Simulation summary

wurtzite BeO [P63mc], +0.8% uniaxial strain along [0001]; DFT-PBEsol; volume 6.9 Å^3/atom; vs experimental value: unstrained BeO (P63mc): volume = 6.90 Å³/atom (diffraction)
SnSiO4 [P21/c, no. 14], at 4 gigapascals; PET-MAD-S 1.6 (machine-learned potential); volume 9.6 Å^3/atom
LuGa2AlO6 [R3, no. 146]; MACE-MPA-0+D3(BJ) (machine-learned potential); frequency of the lowest Γ-point optical mode (negative values denote imaginary frequencies) 143.0 cm^-1
SbNbTe4, isolated sheet, uniaxial ΔL/L_0 = +2% along the in-plane direction orthogonal to a shortest lattice vector; PET-OMat-S (machine-learned potential); strain energy E_s 1.066 meV per atom; uniaxial membrane stress (negative in compression) 0.419 N/m
Pb2CdS3 [P-3m1]; DFT (LDA); ΔE_f -0.67 eV per atom
HfGeSi4N8 [I-4, no. 82], (001) plane strained biaxially by -4.5%, remaining dimensions unchanged; DFT-PBE; mean nearest-neighbour distance 1.732 angstrom; smallest first-neighbour distance of hafnium 1.958 angstrom; largest Hf–ligand distance in the first coordination shell 1.958 angstrom
Sr2GaMnO5F [Pmmm, no. 47], +4.5% [100]/[001] shear strain; PW91+U (remark: not the ground state); magnetization M 0.31 μB per atom
stannite copper cadmium tin selenide [I-42m, no. 121], +3% strain along [110], no Poisson relaxation; hybrid DFT (HSE06); computed bandgap energy 0.53 eV; vs experimental value: unstrained Cu2CdSnSe4 (stannite, I-42m): band gap = 0.9 eV (298 K)
Ti3Nb2Ru5 [P2/m, no. 10], +1.6% [100] uniaxial strain; AM05; near-Fermi-level density of states (DOS, window half-width ≈ 0.2 eV) 0.743 states/eV per atom
BiVC2 [P63mc, no. 186], +1.2% equibiaxial strain in (0001); PBE+D3(BJ); frequency of the lowest Γ-point optical mode (negative values denote imaginary frequencies) -25.66 cm^-1
Sb2S3 (antimony trisulfide), isolated sheet; DFT (r2SCAN); ionization potential (IP) 5.75 eV
Ti4CN3 [Cmmm, no. 65]; DFT (LDA); near-Fermi-level density of states (DOS, window half-width ≈ 0.2 eV) 0.351 states/eV per atom
MoW3S8 [Imm2, no. 44], -3% equibiaxial strain in (010); GFN1-xTB (tight binding); computed bandgap energy 1.58 eV; vs experimental value: Mo0.25W0.75S2 (alloy, P63/mmc): optical gap = 1.9 eV (1 layer, reflectance contrast at room temperature)
InAlCdO4 [R3m, no. 160], using the InAlZnO4 cell parameters; hybrid DFT (HSE06); computed smallest direct gap 2.974 eV
Fe2CoNiB4 [Pm]; r2SCAN+rVV10 (remark: doubtful); near-Fermi-level density of states (DOS, window half-width ≈ 0.2 eV) 0.367 states/eV per atom; spin polarisation in the vicinity of the Fermi level -43.45 %; highest spin magnetic moment among all atomic sites 1.309 μ_B
TiSi3C4 [P3m1, no. 156]; DFT-PBE (remark: doubtful); effective mass of electrons 1.19 m₀